{"compound": "wurtzite InN", "space_group": "P6₃mc, no. 186", "method": "HSE06", "theoretical minimum direct band gap [eV]": 0.71, "theoretical band gap with SOC [eV]": 0.71, "lab value": "band gap = 0.69 eV (wurtzite, 0 K), band gap = 0.7 eV (wurtzite, 298 K, approximate)"}
{"compound": "ordered NaTa₀.₅Nb₀.₅Te₂", "space_group": "P6̄m2, no. 187", "method": "r2SCAN+rVV10", "theoretical density [g/cm^3]": 6.90, "cohesive energy [eV atom⁻¹]": 4.07}
{"compound": "In₃CsBr₆", "space_group": "Pnnm, no. 58", "system": "(101) facet", "method": "r2SCAN+rVV10", "γ_surf [J/m2]": 0.21}
{"compound": "Sc3Ge6SbTe12", "space_group": "P-1", "system": "(11-1) surface", "method": "r2SCAN+rVV10", "γ_surf [J/m2]": 0.43}
{"compound": "Mn2Co2Ni2SnGe", "space_group": "R-3m", "method": "r2SCAN", "highest magnetic moment on any atom [μB]": 3.54, "saturation magnetization [T]": 1.21, "magnitude of the spin polarization at the Fermi level [%]": 35, "energy of the lowest non-ferromagnetic order relative to the ferromagnetic state [meV per magnetic atom]": 10}
{"compound": "Cu₉O₁₀", "space_group": "P1̄, no. 2", "system": "(001) facet", "method": "r2SCAN+U+rVV10", "γ_surf [J/m2]": 0.56}
{"compound": "OsRe₁₆MoAs₄₂", "space_group": "Cm, no. 8", "system": "(001) facet", "method": "r2SCAN+rVV10", "γ_surf [J/m2]": 1.26}
{"compound": "W3IrB3", "space_group": "Cmcm", "method": "r2SCAN", "ΔH_f [eV atom⁻¹]": -0.32}
{"compound": "Ti6IrPt6Ge2As5", "space_group": "P1", "method": "r2SCAN", "theoretical minimum direct band gap [eV]": 1.27}
{"compound": "W₂Cs₂O₇", "space_group": "P2₁/c, no. 14", "system": "(010) facet", "method": "r2SCAN", "IP [eV]": 4.88}
{"compound": "SnRhSr₂", "space_group": "Amm2, no. 38", "method": "r2SCAN", "shear modulus μ [GPa]": 14, "modulus of elasticity in tension [GPa]": 36}
{"compound": "beta-MnS", "space_group": "F-43m", "method": "HSE06", "volume [Å³/atom]": 22.1, "lab value": "volume = 21.95 Å³/atom (diffraction)"}